Calculated properties

When KNi2P2 [No. 123] is calculated with r2SCAN+rVV10, the net spin moment is 0.23 μB/atom.
When Rh2CoSn [I4/mmm] is calculated with GGA-PBE, the density ρ is 10.71 g/cm³, the signed distance to the hull of all other phases (positive above) is 65 meV/atom, the E_coh per atom is 5.10 eV per atom and the DOS at EF is 1.08 per eV per atom.
We ran r²SCAN on Sr2CaF6 [P-3m1] and found that its electronic part of the relative permittivity at the r²SCAN level is 2.17.
When TlOH [No. 166] is calculated with rev-vdW-DF2, the ΔHf is -0.80 eV per atom. As measured, TlOH (phase not stated) has a formation enthalpy of -238.1 kJ/mol, or -0.8226 eV/atom (298 K).
We ran r²SCAN on LiCu4FeO8 [No. 10] and found that its volume is 11.6 Å³ per atom.
When Na2B4O6(C2O4) [No. 1] is calculated with r²SCAN, the ΔHf is -2.11 eV per atom.
When GeSb4Se4 [No. 164] is calculated with HSE06 with spin-orbit coupling, the Eg,dir − Eg (HSE06+SOC) is 0.04 eV and the decrease in the HSE06 bandgap on including SOC is -0.20 eV.
When Li3C [No. 225] (without spin polarization) is calculated with GGA-PBE, the volume is 9.2 Å³ per atom.
When Cs2ZrF6 [No. 166] is calculated with r²SCAN, the density ρ is 4.20 g/cm³, the signed distance to the hull of all other phases (positive above) is 15 meV/atom and the E_coh per atom is 5.05 eV per atom.
We ran HSE on Sr2PtTiO5 [No. 25] and found that its net spin moment is 0.00 μB/atom.
We ran r2SCAN+rVV10 on NaCuCr2Se4 [No. 160] (element: Cu) and found that its average binding energy of the Cu atoms is 0.51 eV per atom, its Cu-induced volumetric strain with respect to the empty framework is 8.0 %, its energy above the convex hull of competing phases for the host emptied of all copper is 49 meV/atom, its average binding energy per Cu atom is 0.51 eV and its energy above hull after full Cu removal is 49 meV/atom.
When Y2CuSi3 [No. 25] is calculated with r²SCAN, the ΔHf is -0.76 eV per atom.
We ran rev-vdW-DF2 on GeNCl [No. 156] and found that its net spin moment is 0.00 μB/atom.
We ran GGA-PBE on Hf3Co7Be2 [No. 166] and found that its bulk elastic modulus is 178 GPa.
We ran GGA-PBE on TaNiSi [P-62m] and found that its ΔHf is -0.60 eV per atom.
We ran HSE on LaWN3 [R3c] and found that its computed energy gap is 2.03 eV. In experiments on LaWN3 (R3c), the band gap is 1.2 eV (powder).